Calculated properties

Q: What does PBE0@PBE give for a (11-20)-oriented surface of CdHgBe2S4 (cadmium mercury beryllium sulfide) [#156] (7.5 Å thick layer)?
A: The calculated smallest direct gap is 3.506 eV.

Task: estimate the DFT-PBE result for a (001)-oriented surface of rock salt TiN [#225] (14.7 Å thick layer).
Answer: work function 2.84 eV
In experiments on TiN (Fm-3m), the work function is 3.74 eV (approximate value).

Q: What does EAM (force field) give for omega-Ti?
A: The volume is 17.5 Å³ per atom.
In experiments on Ti (P63/mmc), the volume is 17.64 Å³/atom (diffraction).

Task: estimate the DFT (r2SCAN) result for GaAl2N3 (gallium aluminum nitride) [#36].
Answer: calculated widest gap near the Fermi level 3.725 eV and calculated gap between filled and empty levels 3.725 eV
When GaAl2N3 (alloy, P63mc) is measured, the band gap is 4.87 eV (film, optical transmittance and reflectance).